* beta-Si₃N₄ (space group No. 176): r²SCAN volume 10.4 Å³/atom; vs measured: volume 10.39 Å³/atom (150 K, diffraction)
* tetragonal Sc₂ZrBC₃ (space group No. 123): PBEsol shear modulus 89 GPa, Young's modulus 230 GPa
* LuNi2B2C (space group I4/mmm): r²SCAN volume 10.4 Å³/atom
* K8LiTe (space group P-3m1): r²SCAN bulk modulus 5 GPa